Calculations on GeZrO4 in Cmmm with PBEsol0 yield a calculated direct band gap of 3.772 eV.
Calculations on NbVN2 in Cm, No. 8 with DFT-r2SCAN yield a DOS near EF (about ±0.4 eV) of 0.146 states/eV per atom and an energy relative to the Pmm2 ordering of -11.64 meV/atom.
With PBE+U, we obtain for Gd2Ir15Au2 in R-3m, No. 166 an enthalpy of formation of -0.07 eV/atom.
With PET-OMAD-S (machine-learned potential), we obtain for ordered In0.5Ga0.5Bi in P3m1, No. 156 a Hill shear modulus of 14.47 GPa, a Young's modulus (Voigt–Reuss–Hill average) of 38.32 GPa, a stiffness matrix element C11 of 55.25 GPa, a stiffness matrix element C12 of 30.01 GPa, a stiffness matrix element C13 of 21.17 GPa and a stiffness matrix element C33 of 71.63 GPa.
Calculations on Ru2Cu5Al5 in R3, No. 146 (+1% biaxial strain in the (0001) plane) with DFT-PBE yield a DOS near EF (about ±0.4 eV) of 0.446 states/eV per atom, a strain energy of 1.841 meV/atom and a direction-averaged in-plane stress σip (positive for tension) of 2.212 GPa.
With DFT (LDA), we obtain for WNbCN in Pm, No. 6 a DOS near EF (about ±0.2 eV) of 0.503 states/eV per atom.
Calculations on Hf3SnO8 in I-42m, No. 121 with GLLB-SC yield a CBM effective mass of 0.68 m0.
Calculations on InPbTe2 in P4/mmm, No. 123 with MACE-MPA-0 (machine-learned potential) yield an incompressibility of 36 GPa.
Calculations on cubic LaAlO3 in Pm-3m (-2% biaxial strain in the (111) plane) with HSE03 yield a calculated band gap of 4.57 eV. In experiments on unstrained LaAlO3 (R-3c), the band gap is 5.6 eV (single crystal, optical measurement).
Calculations on Ag2PbO2 in C2/c (-3% uniaxial strain along [100], other dimensions held) with HSE06@PBE yield a calculated band gap of 2.29 eV.
Calculations on Se (selenium) in Pm-3m, No. 221 with BLYP yield a calculated band gap of 0.00 eV. Measurements on Se (P3121) find a band gap of 1.8 eV (0 K).
With PET-OMat-S (machine-learned potential), we obtain for RuPdSi2 in P21, No. 4 a lowest zone-center optical phonon frequency (negative if imaginary) of 93.35 cm-1.
Calculations on ordered Ge2.5Si0.5N4 in I-4, No. 82 (+2% biaxial strain in the (001) plane) with DFT-r2SCAN (remark: doubtful) yield a reciprocal of the direction-averaged inverse hole effective mass of 1.504 m0.
Calculations on InSbSe3 in R3m, No. 160 (+0.75% biaxial strain in the (0001) plane) with mBJ yield a calculated direct band gap of 0.897 eV. When unstrained InSbSe3 (Pnma) is measured, the band gap is 0.92 eV (optical measurement).
With revPBE, we obtain for VFe6Co5 in Cmmm (remark: doubtful) a net magnetization of 1.91 μB/atom.
Calculations on Ba2SrTi3O9 in Amm2, No. 38 with vdW-DF-cx yield a calculated band gap of 2.20 eV.